Computed values

Task: estimate the r²SCAN result for stannite Cu2CdSnS4 (I-42m).
Answer: formation enthalpy -0.53 eV per atom

Q: What does MACE-MPA-0 (machine-learned potential) give for Pt₂GeSi (Pmc2₁)?
A: The arithmetic mean of the Voigt and Reuss shear moduli is 52.47 GPa and the E_VRH is 142.4 GPa.

Q: What does r²SCAN give for Li₂SnMoO₆ (R3)?
A: The theoretical direct gap Eg,dir is 2.571 eV.

Q: What does PBEsol give for NaLiV₂O₆ (C2/c) (biaxial ε∥ = +1%, (001) plane)?
A: The average volume per atom is 13.7 Å^3/atom.
When unstrained NaLiV2O6 (C2/c) is measured, the volume is 13.27 Å³/atom (diffraction).

Task: estimate the HSE06 result for PbSn₄S₅ (I4/mmm) (remark: doubtful: the gap is so narrow that the bands may be crossed or inverted).
Answer: theoretical bandgap energy 0.13 eV

Q: What does LDA give for WP2 (Cmc21) (+2.4% uniaxial strain along [100])?
A: The longest W bond length in the first coordination shell is 2.486 Å and the ⟨ε⊥⟩ is -0.542 %.

Q: What does MACE-MPA-0 (machine-learned potential) give for Sn₂Si₅Ge (P3m1) (uniaxial strain ε = +1% along [112̄0])?
A: The strain energy Es is 0.645 meV/atom and the σ_uniaxial (tensile > 0) is 0.853 GPa.

Task: estimate the HSE06@PBE result for Y₂O₃ (R3̄c) (at p = 2 GPa).
Answer: theoretical bandgap energy 6.16 eV
Experiment gives Y2O3 (Ia-3) at ambient pressure a band gap of 5.6 eV (approximate).

Task: estimate the MACE-MPA-0 (machine-learned potential) result for zinc-blende InAs (F-43m) (-3% biaxial strain in the (001) plane).
Answer: strain energy Es 9.409 meV/atom and half-trace of the in-plane stress tensor (compression negative) -1.722 GPa

Q: What does PBE give for clinoenstatite-type MgGeO₃?
A: The average volume per atom is 11.3 Å^3/atom.
In the lab, it shows a volume of 10.88 Å³/atom (293 K, diffraction).

Task: estimate the r²SCAN result for GeSi₇C₈ (Cm).
Answer: formation enthalpy -0.27 eV per atom

Task: estimate the PBE result for AgCuCr₂Se₄ (Cm) ((001) in-plane biaxial strain of +3%, no out-of-plane cell relaxation).
Answer: net magnetic moment μ 0.75 μB/atom